Calculated properties

Calculations on Mg2CdZnTe4 (P-4m2, #115) (at 1.5 GPa) with WC yield a theoretical band gap of 1.47 eV.

With DFT-HSE06, we obtain for Ag2CdVTe4 (I-42m, #121) (-1% uniaxial deformation along [001]) a theoretical band gap of 0.00 eV.

Calculations on hafnon (hafnium orthosilicate) (-3% biaxial strain parallel to (001)) with DFT-PBEsol yield a lowest optical phonon at the zone centre (negative if imaginary) of 85.00 cm⁻¹, a mean lattice thermal conductivity at 300 K of 18.51 W/(m K), a lattice thermal conductivity across the c axis at 300 K of 18.59 W/(m K), a lattice thermal conductivity along the c axis at 300 K of 18.34 W/(m K) and a mean lattice thermal conductivity at 300 K with a single isotope of each element of 18.62 W/(m K). Experiment gives unstrained HfSiO4 (I41/amd) a thermal conductivity of 11 W/(m K) (polycrystal, 295 K) and a thermal conductivity of 13.3 W/(m K) (polycrystal, 97.6% dense, 303 K, laser flash and hot disk).

Calculations on M-YTaO4 (C2/c) with DFT-HSE06 yield a theoretical band gap of 5.75 eV. As measured, it has a band gap of 5.0 eV (transmittance).

With DFT-PBEsol, we obtain for BaRh2Sn (R-3m, #166) a density of states within about 0.2 eV of the Fermi level of 0.702 states/eV per atom and a mean Fermi velocity of 4.383 10⁵ m/s.

With PET-OMat-S (machine-learned potential), we obtain for BaAl2Ge2O8 (P-3, #147) a shear modulus (Hill average) of 30.47 GPa, a Young's modulus (Hill average) of 80.46 GPa, an elastic constant C11 of 137.2 GPa, an elastic constant C12 of 65.94 GPa, an elastic constant C13 of 44.27 GPa and an elastic constant C33 of 102.4 GPa.

With SevenNet-0+D3(BJ) (machine-learned potential), we obtain for Br (elemental bromine) (Fmmm, #69) (at 2 GPa) (remark: doubtful: it relaxed to a cell whose proportions differ from the given one's by over 8%) a volume of 28.3 Å³/atom. In the lab, Br (Cmce) at ambient pressure shows a volume of 32.57 Å³/atom (123 K, diffraction).

With PET-OMat-S (machine-learned potential), we obtain for wurtzite gallium(III) phosphide (-0.75% biaxial strain parallel to (10-10)) a volume of 20.7 Å³/atom. Experimentally, unstrained GaP (F-43m) has a volume of 20.24 Å³/atom (diffraction).

Calculations on Ti2TaAl3 (P2/m, #10) with DFT-PBEsol yield a lattice constant a of 4.939 Å, a lattice constant b of 2.803 Å, a lattice constant c of 6.916 Å, a density of 6.205 g/cm³, a mean distance to the nearest neighbour of 2.786 Å and a β of the conventional cell of 91.68 °.

Calculations on CsCaP (P4/nmm, #129) (+0.5% biaxial strain parallel to (001)) with DFT-PBEsol (remark: without LO-TO splitting) yield a top optical phonon of 242 cm-1.

Calculations on YTiF6 (Fm-3m, #225) with DFT-r2SCAN yield a volume of 17.7 Å³/atom.

Calculations on TaCuGeSi (P4/nmm) with r2SCAN+SOC yield a volume of 14.5 Å³/atom.

With Stillinger-Weber (force field), we obtain for Cd2HgS2Te (Imm2) (remark: without LO-TO splitting) a top optical phonon of 363 cm-1.

Calculations on NbPdGe (P63mc) with DFT-PBEsol (remark: doubtful) yield a resistivity from phonons at 300 K (in the basal plane) of 177.2 μΩ cm, a resistivity from phonons at 300 K (along c) of 93.41 μΩ cm, an electron-phonon coupling constant λ of 0.911 and an electrons' mean free path at 300 K of 1.454 nm.

With vdW-DF3-opt1, we obtain for Si3Sn (Pm-3m, #221) a mean Fermi velocity of 10.04 10⁵ m/s.

Calculations on GeSi2 (I4_1/amd, #141) with GFN1-xTB (tight binding) yield a volume of 22.8 Å³/atom.

With DFT-PBEsol, we obtain for YZrP2 (R-3m, #166) an elastic Debye temperature of 463.0 K.

Calculations on Cs3HF2 (P-3m1, #164) with rev-vdW-DF2 yield an energy of formation of -1.92 eV/atom.

With DFT-PBEsol, we obtain for BeCuAgGeTe4 (I-4) a volume of 26.5 Å³/atom.

With DFT-PBEsol, we obtain for GeSi11 (P-4m2, #115) a lowest optical phonon at the zone centre (negative if imaginary) of 85.34 cm⁻¹, a mean lattice thermal conductivity at 300 K of 59.12 W/(m K), a lattice thermal conductivity across the c axis at 300 K of 69.51 W/(m K), a lattice thermal conductivity along the c axis at 300 K of 38.33 W/(m K) and a mean lattice thermal conductivity at 300 K with a single isotope of each element of 63.10 W/(m K).

Calculations on NaAsS2 (Cc) with DFT (LDA) yield an energy of formation of -0.68 eV/atom.

Calculations on CaMn2P2 (P-3m1, #164) (-1.5% uniaxial deformation along [0001]) with HISS (remark: doubtful) yield a volume of 21.0 Å³/atom.

With DFT-r2SCAN, we obtain for RuRh3Ga4 (P4/mmm, #123) a phonon-limited resistivity at 300 K of 10.1 μΩ cm.

Calculations on BaHfN2 (P4/nmm, #129) with DFT-r2SCAN yield a lattice constant a of 4.133 Å, a lattice constant c of 8.391 Å, a density of 7.968 g/cm³ and a mean distance to the nearest neighbour of 2.228 Å. Measurements on it find a = 4.128, c = 8.382 Å (powder, diffraction).